* CuAgBa₂Te₂F₂ (P4̄m2, tetragonal), pressurized to 4 GPa: DFT (r2SCAN) (remark: without LO-TO splitting) highest zone-center phonon 264 cm⁻¹
* MgTe (F-43m), +0.8% uniaxial strain along [001]: DFT (r2SCAN) (remark: without LO-TO splitting) highest zone-center phonon 239 cm⁻¹; vs experimental value: unstrained MgTe (phase not stated): zone-centre TO phonon = 235 cm⁻¹ (300 K, Raman spectroscopy)
* Nb2C (P-3m1), +2.4% biaxial strain in the (10-10) plane: SevenNet-0 (machine-learned potential) (remark: without LO-TO splitting) highest zone-center phonon 528 cm⁻¹
* KAuO2 (Cmcm), +1.5% biaxial strain in the (001) plane: DFT (PBEsol) (remark: without LO-TO splitting) highest zone-center phonon 599 cm⁻¹
* Sc₄AsSb₂Bi (P2/m, monoclinic), -3.6% biaxial strain parallel to (001), zero out-of-plane strain: DFT (r2SCAN) (remark: without LO-TO splitting) highest zone-center phonon 287 cm⁻¹
* chalcopyrite MgSiN2 (I-42d): hybrid DFT (HSE06) (remark: without LO-TO splitting) highest zone-center phonon 900 cm⁻¹; vs experimental value: MgSiN2 (wurtzite-derived orthorhombic, Pna21): highest zone-centre phonon = 1026 cm⁻¹ (powder, Raman)
* TaAgGe2 (P4/nmm): PET-OMat-S (machine-learned potential) (remark: without LO-TO splitting) highest zone-center phonon 217 cm⁻¹
* intermetallic TaPtRhZn (I4̄m2, tetragonal): DFT (PBEsol) (remark: without LO-TO splitting) highest zone-center phonon 203 cm⁻¹
* CaNiZnSi₂ (calcium nickel zinc silicide) (I4̄m2, tetragonal): PET-OMat-S (machine-learned potential) (remark: without LO-TO splitting) highest zone-center phonon 416 cm⁻¹
* Al2BAs3 (I-4m2): DFT (r2SCAN) (remark: without LO-TO splitting) highest zone-center phonon 590 cm⁻¹
* intermetallic Ba₂Y₂LiAg₃ (I4mm, tetragonal), uniaxial strain ∥ [001]: -1%: DFT (PBEsol) (remark: without LO-TO splitting) highest zone-center phonon 297 cm⁻¹
* AgPS (Pnma, orthorhombic): PET-OMAD-S (machine-learned potential) (remark: without LO-TO splitting) highest zone-center phonon 507 cm⁻¹
* MgHgTe2 (Pmn21): DFT (r2SCAN) (remark: without LO-TO splitting) highest zone-center phonon 255 cm⁻¹
* intermetallic Ba₂CuAu (P6₃/mmc, hexagonal), uniaxial strain ∥ [11̄00]: +0.75%: DFT (PBEsol) (remark: without LO-TO splitting) highest zone-center phonon 147 cm⁻¹
* intermetallic HfTiZn₂ (P4mm, tetragonal), keeping the HfTiAg₂ lattice: DFT (PBEsol) (remark: doubtful: differences from other cells or methods may come from unequal k-meshes, smearings or other settings; without LO-TO splitting) highest zone-center phonon 226 cm⁻¹
* SnGe5Pb2 (Cmm2): DFT (LDA) (remark: without LO-TO splitting) highest zone-center phonon 238 cm⁻¹